DFT results

GGA-PBEsol predicts that Pd<sub>4</sub>Au (C2/m) (remark: doubtful: it relaxed to a cell whose proportions differ from the given one's by over 8%; without LO-TO splitting) has a highest zone-center phonon of 221 cm⁻¹.

GGA-PBEsol gives rutile GeO2 (P42/mnm) (-2.25% biaxial strain in the (110) plane) (remark: without LO-TO splitting) a highest zone-center phonon of 873 cm⁻¹. In the lab, unstrained GeO2 (rutile-type, P42/mnm) shows a highest zone-centre phonon of 873 cm⁻¹ (300 K, micro-Raman spectroscopy).

r²SCAN gives K<sub>3</sub>TeF (Pm-3m) (remark: without LO-TO splitting) a highest zone-center phonon of 221 cm⁻¹.

PBEsol+D3 gives cinnabar (mercury sulfide) (P3<sub>2</sub>21) (remark: without LO-TO splitting) a highest zone-center phonon of 313 cm⁻¹. Measurements on it find a highest zone-centre phonon of 342 cm⁻¹ (Raman and infrared spectroscopy).